AlGa<sub>2</sub>Sc<sub>2</sub>N<sub>5</sub> (space group C2/m, monoclinic) by mBJ => calculated band gap 2.19 eV
Al3Ti2 (space group R-3m) by EAM (force field) => elastic constant C44 16.98 GPa, Poisson's ratio (Hill average) 0.362, longitudinal speed of sound in a polycrystal 5.347 km/s, transverse speed of sound in a polycrystal 2.486 km/s, elastic Debye temperature 322.1 K
B1 RbBr, at 1 GPa by GW (G₀W₀@PBE) => calculated band gap 6.80 eV; vs experiment: RbBr (rocksalt, Fm-3m) at ambient pressure: band gap 7.4 eV
ZrHf<sub>5</sub>N<sub>6</sub> (space group P2/m, monoclinic) by DFT (r2SCAN) => formation energy -1.99 eV/atom
BeSeO<sub>4</sub> (space group I-4, tetragonal) by DFT (PBEsol) => density 3.214 g/cm³, mean distance to the nearest neighbour 1.634 Å, lattice constant a 4.703 Å, lattice constant c 7.099 Å
In<sub>2</sub>SeS (space group P-6m2, hexagonal) by PBE+D3(BJ) => lattice constant a 3.967 Å, lattice constant c 16.33 Å, density 5.085 g/cm³, mean distance to the nearest neighbour 2.600 Å, shortest distance from Se to its first shell of neighbours 2.644 Å, longest distance from Se to its first shell of neighbours 2.644 Å
NbTiO<sub>4</sub> (space group P-4m2, tetragonal) by DFT (r2SCAN) => calculated band gap 0.00 eV
SnTiO<sub>4</sub> (space group Pnc2, orthorhombic), [010] axis strained uniaxially by -0.8% by DFT (PBEsol) (remark: doubtful) => hole mass (harmonic mean over directions) 1.706 m_e
AlGaIn2O6 (space group Cm), -2% axial strain in the [010] direction by MACE-MPA-0+D3(BJ) (machine-learned potential) => volume 11.7 Å³/atom
HgS (space group P6<sub>3</sub>mc, hexagonal) by Stillinger-Weber (force field) => volume 25.1 Å³/atom; vs experiment: HgS (F-43m): volume 25.05 Å³/atom (diffraction)
4H-ZnS, (0001) in-plane biaxial strain of +1.5% by CHGNet 0.3.0+D3(BJ) (machine-learned potential) => volume 19.9 Å³/atom; vs experiment: unstrained ZnS (4-layer polytype, P63mc): volume 19.81 Å³/atom (diffraction)
SiC (space group Pmma) by DFT (PBEsol) => density 3.135 g/cm³, mean distance to the nearest neighbour 1.855 Å, lattice constant a 2.787 Å, lattice constant b 2.558 Å, lattice constant c 11.92 Å, mean distance from the C site to its 4 nearest neighbours 1.652 Å; vs experiment: SiC (4H, P63mc): density 3.2 g/cm³
Mo<sub>2</sub>GaLiO<sub>8</sub> (space group P-1, triclinic), (010) in-plane biaxial strain of -2.4% by DFT (r2SCAN) (remark: without LO-TO splitting) => highest zone-center phonon frequency 1000 cm-1
MnBr<sub>2</sub> (space group C2/m, monoclinic) by DFT (r2SCAN) => net magnetic moment 0.00 μB/atom
GeBi<sub>2</sub>Te<sub>4</sub>, 2D sheet, +1% uniaxial strain along the shortest lattice vector by DFT (r2SCAN) (remark: doubtful) => electron affinity 4.24 eV
In4BP3Sb2 (space group R3m) by DFT (PBEsol) => formation energy 0.22 eV/atom
Ru7B3 (space group P63mc), -2% biaxial strain in the (10-10) plane by DFT (r2SCAN) => density of states within about 0.4 eV of the Fermi level 0.789 states/eV per atom, energy relative to the unstrained cell 14.64 meV/atom, mean in-plane stress, positive in tension -10.35 GPa
BiPF10 (space group P-1) by PBE0@PBE => calculated smallest direct gap 4.804 eV
Pb4S3Se (space group R-3m), -2% biaxial strain in the (0001) plane by PBE0 => calculated smallest direct gap 1.154 eV
Ni<sub>2</sub>Pd (space group Immm, orthorhombic), (010) in-plane biaxial strain of +1% by DFT (PBEsol) => lattice constant a 2.631 Å, lattice constant b 3.473 Å, lattice constant c 7.854 Å, density 10.36 g/cm³, mean distance to the nearest neighbour 2.510 Å, shortest distance from Pd to its first shell of neighbours 2.561 Å
CsCl-type InRh (space group Pm-3m) by PET-OMat-S (machine-learned potential) => shear modulus (Hill average) 34.08 GPa, Young's modulus (Hill average) 94.72 GPa, elastic constant C11 157.1 GPa, elastic constant C12 136.4 GPa, elastic constant C44 71.25 GPa, Poisson's ratio (Hill average) 0.390
Fe (space group I4/mmm, tetragonal), [110]–[001] shear strain: +3.38% by DFT (PBE) => net magnetic moment 0.00 μB/atom; vs experiment: Fe (bct, I4/mmm): saturation moment per atom 2.2 μB (40 K, 0.8 nm film on MgO(001), Au capped, polarised neutron reflection)
WNbS<sub>4</sub> (space group P-6m2, hexagonal), at 1 GPa by GFN1-xTB (tight binding) => volume 16.5 Å³/atom
Al<sub>9</sub>CdMnMo (space group P-6m2, hexagonal) by DFT (PBEsol) => density of states within about 0.4 eV of the Fermi level 0.500 states/eV per atom, spin polarisation near the Fermi level -13.28 %, largest spin moment on one atom 1.249 μB